DFT results

Task: estimate the evGW0@PBEsol result for BeCuAgGeS4 in I-4.
Answer: theoretical bandgap 1.61 eV

Q: What does SevenNet-l3i5+D3(BJ) (machine-learned potential) give for Hg$_2$Mg$_2$Se$_3$Te in No. 156 (remark: without LO-TO splitting)?
A: The highest phonon wavenumber at q = 0 (without LO–TO splitting) is 292 1/cm.

Task: estimate the MACE-MPA-0 (machine-learned potential) result for Co$_6$Ti$_2$ScLu$_3$ in No. 8.
Answer: atomic volume 15.6 Å³/atom

Task: estimate the PET-OMat-S (machine-learned potential) result for Mg3BN3 in P63/mmc (+1.5% uniaxial strain along [1-100]).
Answer: atomic volume 12.7 Å³/atom
When unstrained Mg3BN3 (P63/mmc) is measured, the volume is 12.46 Å³/atom (diffraction).